DFT results

PBEsol gives SrMg<sub>2</sub>As<sub>2</sub> in No. 164 a volume per atom of 24.6 Å³ per atom. GFN1-xTB (tight binding) gives SiGe in P-6m2 (+2.4% biaxial strain in the (0001) plane) a volume per atom of 24.0 Å³ per atom. Measurements on unstrained Li (Im-3m) find a volume of 21.61 Å³/atom (293 K, diffraction). PBEsol gives bcc lithium metal (-1.6% biaxial strain in the (001) plane) a volume per atom of 20.2 Å³ per atom. Experimentally, unstrained ZnSe (F-43m) has a volume of 22.76 Å³/atom (diffraction). PET-MAD-S 1.6 (machine-learned potential) gives zinc selenide (+0.75% biaxial strain in the (001) plane) a volume per atom of 22.9 Å³ per atom. MACE-MPA-0 (machine-learned potential) gives AlB<sub>3</sub>N<sub>4</sub> in No. 115 a volume per atom of 7.0 Å³ per atom. GFN1-xTB (tight binding) predicts that B2NAs in P-4m2 (+1% biaxial strain in the (001) plane) has a volume per atom of 9.7 Å³ per atom. Measurements on Tc (P63/mmc) find a volume of 14.30 Å³/atom (diffraction). PET-OMAD-S (machine-learned potential) gives hexagonal close-packed technetium a volume per atom of 14.0 Å³ per atom. Experimentally, HgSe (F-43m) at ambient pressure has a volume of 28.15 Å³/atom (diffraction). r2SCAN predicts that zinc blende mercury selenide (at 6 GPa) has a volume per atom of 27.0 Å³ per atom. As measured, MoB (I41/amd) has a volume of 10.23 Å³/atom (diffraction). MACE-MPA-0 (machine-learned potential) predicts that molybdenum monoboride in No. 187 has a volume per atom of 11.3 Å³ per atom. In the lab, Si (Fd-3m) shows a volume of 20.02 Å³/atom (300 K, diffraction). PBEsol predicts that hexagonal diamond silicon in No. 194 has a volume per atom of 20.0 Å³ per atom. As measured, Na2S (Fm-3m) has a volume of 23.39 Å³/atom (diffraction). PBEsol predicts that antifluorite sodium sulphide in No. 225 has a volume per atom of 22.9 Å³ per atom. When ZnTe (P63mc) at ambient pressure is measured, the volume is 27.59 Å³/atom (diffraction). PBEsol predicts that wurtzite zinc telluride in No. 186 (at 1.5 GPa) has a volume per atom of 27.2 Å³ per atom. PBEsol predicts that Ti2NbRu3 in P4/mmm has a volume per atom of 14.5 Å³ per atom. Measurements on Sr (Fm-3m) find a volume of 56.32 Å³/atom (diffraction). r2SCAN gives fcc strontium a volume per atom of 56.7 Å³ per atom. r2SCAN gives AlBP<sub>2</sub> in No. 156 a volume per atom of 16.0 Å³ per atom. Measurements on LiF (Fm-3m) find a volume of 8.17 Å³/atom (diffraction). PBE predicts that lithium fluoride has a volume per atom of 8.6 Å³ per atom.